Simulation summary

At the HSE level, rhombohedral Na₂O₆SeZr (R3̄) shows a calculated smallest direct gap of 3.864 eV.
At the LMBJ level, trigonal AsB₆P₃Sb₂ (P3m1) shows a hole mass (harmonic mean over directions) of 0.314 m_e.
According to SevenNet-l3i5 (machine-learned potential), trigonal F₆GeLiRb (P312) ((112̄0) plane strained biaxially by +3%, remaining dimensions unchanged) has an energy relative to the unstrained cell of 5.396 meV/atom and a mean in-plane stress, positive in tension of 1.642 GPa.
When GeNi2 (Pnma) is measured, the formation enthalpy is -111 kJ/mol. At the DFT-LDA level, hexagonal GeNi₂ (P6̄2m) shows a formation energy of -0.4 eV per atom.
At the r²SCAN level, monoclinic Ir₄MnRu (P2/m) shows a calculated band gap of 0.0 eV.
At the r²SCAN level, tetragonal Nb₂Ni (I4/mcm) shows a density of states within about 0.2 eV of the Fermi level of 1.112 states/eV per atom.
According to PBEsol+DMFT, tetragonal CFeLaN (P4/nmm) has a largest lasting moment of a d shell in the paramagnet of 0.241 μB, a largest instantaneous moment of a d shell of 1.759 μB and a mass enhancement of the quasiparticles of 1.419.
At the HSE level, monoclinic CoNbTa₂Zr₂ (C2/m) shows a calculated band gap of 0.0 eV.
Measurements on AgO3Sb (Fd-3m) find a band gap of 2.3 eV (powder, spectroscopic ellipsometry). According to HSE, ilmenite AgO₃Sb (R3̄) has a calculated smallest direct gap of 1.787 eV.
At the r²SCAN level, tetragonal CsFe₂Sb₂ (I4/mmm) (remark: doubtful) shows a formation energy of -0.1 eV per atom.
At the GFN1-xTB (tight binding) level, monoclinic PtRh₆ (C2/m) (ε_[010] = +1.6%, uniaxial) shows a volume of 15 Å³ per atom.
At the r²SCAN level, hexagonal CoHf₆Se₂ (P6̄2m) (ε_[11̄00] = +1.6%, uniaxial) shows a calculated band gap of 0.0 eV.
According to GGA-PBEsol, orthorhombic FeMg₅Zr₆ (Immm) has a density of states within about 0.4 eV of the Fermi level of 0.885 states/eV per atom, a shear modulus (Hill average) of 26.60 GPa, a Young's modulus (Hill average) of 70.38 GPa, a Poisson's ratio (Hill average) of 0.323, a longitudinal speed of sound in a polycrystal of 4.560 km/s and a transverse speed of sound in a polycrystal of 2.333 km/s.
At the HSE06+D3(BJ) level, monoclinic PdPt₅S₁₂ (C2/m) (ε = +1.6% along [100], all other strain components zero) shows a calculated band gap of 1.2 eV.
According to rev-vdW-DF2, tetragonal FeMnS₂ (P4̄m2) ((001) plane strained biaxially by -1.5%, remaining dimensions unchanged) (remark: not the ground state; doubtful: a reported test of magnetic order or of stability may not show what is said of it) has a net magnetic moment of 0.3 μB per atom.
At the GGA-PBEsol level, V6NO (R-3) shows a formation energy of -0.9 eV per atom.
At the BEEF-vdW level, trigonal CoIrRu₄ (P3m1) (ε = -2.4% along [112̄0], all other strain components zero) shows a net magnetic moment of 0.2 μB per atom.
According to r²SCAN, rhombohedral CoF₆Ga (R3̄) has a net magnetic moment of 0.5 μB per atom.
According to MACE-MPA-0 (machine-learned potential), Hf3ZrSe8 (Pmmm) (remark: doubtful: it relaxed to a cell whose proportions differ from the given one's by over 8%) has a lowest optical phonon at the zone centre (negative if imaginary) of 10.84 cm⁻¹.
Experimentally, BFe2 (I4/mcm) has a net moment of 1.27 μB/atom (at a low temperature, by magnetometry, on a single crystal). According to GGA-PBEsol, tetragonal BFe₂ (I4/mcm) (-2.4% (001) biaxial strain) has a net magnetic moment of 1.0 μB per atom.
At the rMS-RPBEl level, Mn2FeSn (P4/mmm) (remark: doubtful) shows a volume of 14 Å³ per atom.
At the PET-MAD-S 1.6 (machine-learned potential) level, tetragonal Nb₃W₂ (I4/mmm) shows a volume of 17 Å³ per atom.
According to GGA-PBEsol, rhombohedral Fe₃MnSi₄ (R3) (-1.6% (0001) biaxial strain) has a lattice constant a of 6.170 Å, a lattice constant c of 7.762 Å, a density of 6.517 g/cm³, a mean distance to the nearest neighbour of 2.255 Å, a shortest distance from Fe to its first shell of neighbours of 2.242 Å and a longest distance from Fe to its first shell of neighbours of 2.738 Å.
At the GGA-PBEsol level, Al₂C₃Ti₅ MAX phase shows a density of states within about 0.2 eV of the Fermi level of 0.334 states/eV per atom.